Simulation summary

crystal; space group; method; volume [Å³/atom]; experiment
chromium manganese cobalt silicide CrMnCo4Si2; P4/mmm; PBE; 11.2; -
BeB2O4; Pmn21; PBE; 7.2; -
YOBr; P4/nmm; r²SCAN+D3; 20.2; -
thallium tungsten oxide Tl2WO4; P-3m1; PBE; 21.6; -
calcium palladium titanium oxide CaPd4Ti2O13; P-1; r2SCAN; 12.2; -
spinel HgCr2Se4; -; HSE06; 22.6; -
Ac2SeF4; P4mm; r²SCANh; 20.9; -
BaOsO3; Pm-3m; r2SCAN; 13.1; -
Sr-Pt-Sn compound SrPtSn; Pnma; r2SCAN; 24.4; volume = 23.97 Å³/atom (diffraction)
LiSr5Si2Bi; Pnma; r2SCAN; 32.6; -
SrAg6O8; Pm-3; r2SCAN; 13.8; -
strontium osmium phosphide SrOs2P2; I4/mmm; r²SCAN+rVV10; 18.4; -
calcium silver iron sulfide CaAg2Fe2S5; Cmc21; r2SCAN; 22.3; -
Cs2ThI3Cl3; P3; r2SCAN; 43.9; -
dwornikite (NiSO4·H2O); -; r²SCAN+U+rVV10; 9.4; volume = 9.52 Å³/atom (273 K, diffraction)
manganese vanadium bromide Mn2VBr6; Pnnm; r²SCAN+U+rVV10; 25.9; -
cesium indium telluride CsInTe2; C2/c; PBE; 47.6; -
Na-Ni-Sn compound NaNi4Sn2; I4/mcm; r²SCAN+rVV10; 15.8; -
CsIrS2; R-3m; r²SCAN+rVV10; 22.0; -
lithium mercury sulfide Li2HgS2; I4/mmm; r2SCAN; 26.5; -
beta-KSiH3; Pnma; r2SCAN; 15.8; volume = 16.26 Å³/atom (diffraction)
ruthenium titanium antimonide Ru2TiSb; I4/mmm; r2SCAN; 15.4; -
barium cobalt oxide Ba6Co6O17; Cm; r²SCAN+U; 13.9; -
Cr2O3(SO4)2; P-1; r²SCAN+U; 11.8; -